DFT results

SrHfO3 in P4/mbm | SCAN | m_h* (harmonic average over directions) 1.219 m_e
cubic AlMoCo4 in F-43m, No. 216 | PET-OMat-S (machine-learned potential) | G_VRH 84.79 GPa | modulus of elasticity (Hill average) 223.9 GPa | elastic constant C11 292.4 GPa | elastic constant C12 164.8 GPa | elastic constant C44 102.6 GPa | polycrystalline Poisson's ratio ν (Hill average) 0.320
monoclinic Ta2NbAsO10 in Pm, No. 6 | PBE | mean atomic volume 14 Å^3/atom
tetragonal Cu2InGaS4 in I-4, No. 82 | PBEsol+D3(BJ)+SOC (remark: doubtful: the gap is so narrow that the bands may be inverted) | m_h* (harmonic average over directions) 0.184 m_e
vacancy-ordered double perovskite cesium tellurium chloride | PBEsol | polycrystalline Poisson's ratio ν (Hill average) 0.266 | longitudinal sound velocity v_l (polycrystalline) 2.365 km s⁻¹ | transverse elastic wave velocity in the polycrystal 1.336 km s⁻¹ | elastic Debye temperature θ_D 140.4 K
tetragonal Bi2Mn2O3Se2 in I4/mmm, No. 139, +2% axial strain in the [100] direction | LDA (remark: not the ground state) | N(E) within ~0.2 eV of E_F 0.418 states/eV per atom | spin polarization near the Fermi level -4.73 % | max. atomic spin moment m_s 3.677 μB
sillimanite (Al2SiO5) | PBE+D4 | m_h* (harmonic average over directions) 2.443 m_e
InGaAsSb in Pmm2, -2.4% biaxial strain in the (001) plane | PET-MAD-S 1.6 (machine-learned potential) | lowest optical phonon frequency at Γ (imaginary shown as negative) 54.75 cm⁻¹
RbCuMnS2 in I-4m2 | mBJ | magnetic moment 1.0 μ_B/atom
orthorhombic FeCoB in Fmmm, No. 69 | PBEsol | N(E) within ~0.2 eV of E_F 0.828 states/eV per atom | spin polarization near the Fermi level -19.90 % | max. atomic spin moment m_s 1.769 μB
hexagonal Lu2CrN2O2 in P-6m2, No. 187, under 3 GPa pressure | MACE-MPA-0 (machine-learned potential) | mean atomic volume 13 Å^3/atom
rhombohedral GaAl3O6 in R-3, No. 148, R-3-type order, 50% pairs of dissimilar atoms | PBEsol | theoretical density 4.625 g/cm³ | mean nearest-neighbour (NN) spacing 1.870 Å | a-axis length 4.833 Å | c 26.27 Å
rhombohedral SrHfP2 in R-3m, No. 166, under 1 GPa pressure | PBEsol | lowest optical phonon frequency at Γ (imaginary shown as negative) 110.5 cm⁻¹
monoclinic Sc2BAl3N6 in Cm, No. 8 | PBEsol | mean atomic volume 11 Å^3/atom
tetragonal Ti2CoAl3 in P4mm, No. 99, under 2.5 GPa pressure | PBEsol | a-axis length 2.873 Å | c 10.27 Å | theoretical density 4.613 g/cm³ | mean nearest-neighbour (NN) spacing 2.585 Å | shortest Ti–X distance (X in the first shell) 2.726 Å | d_max from Ti to its first coordination shell 2.877 Å
NiAs-type BaO in P63/mmc, -0.8% uniaxial strain along [1-100] | SevenNet-l3i5+D3(BJ) (machine-learned potential) | mean atomic volume 21 Å^3/atom
β-Sn-type indium antimonide | PBEsol | mean atomic volume 27 Å^3/atom; vs expt.: InSb (F-43m): volume = 33.98 Å³/atom (diffraction)
tetragonal In (indium) in I4/mmm, No. 139 | PET-OMAD-S (machine-learned potential) (remark: doubtful) | mean atomic volume 26 Å^3/atom; vs expt.: volume = 25.49 Å³/atom (diffraction)
trigonal Zn2SSe in P3m1, No. 156, +1.5% axial strain in the [11-20] direction | PBE | a-axis length 3.946 Å | c 6.467 Å | theoretical density 4.558 g/cm³ | mean nearest-neighbour (NN) spacing 2.392 Å | shortest Zn–X distance (X in the first shell) 2.362 Å | d_max from Zn to its first coordination shell 2.489 Å
monoclinic AlTaO4 (aluminum tantalate) in C2/m, No. 12 | HSE06@PBE | calculated bandgap energy 6.0 eV
cubic PbGeO3 (lead metagermanate) in Pm-3m, No. 221 | r2SCAN | G_VRH 128.4 GPa | modulus of elasticity (Hill average) 319.2 GPa | elastic constant C11 333.9 GPa | elastic constant C12 143.2 GPa | elastic constant C44 156.8 GPa
rutile titanium dioxide | GFN1-xTB (tight binding) (remark: without LO-TO splitting) | ω_max(Γ) 668 cm⁻¹; vs expt.: highest zone-centre phonon = 826 cm⁻¹ (rutile, single crystal, B2g mode)
hexagonal Au2VCS in P-6m2, No. 187 | SevenNet-0 (machine-learned potential) (remark: doubtful: it relaxed to a cell whose proportions differ from the given one's by over 8%) | E_f 0.6 eV/atom
trigonal CaZn2P2 in P-3m1, No. 164, under biaxial strain of +2% in the (0001) plane, other dimensions fixed | PBEsol0 | calculated direct band gap 2.098 eV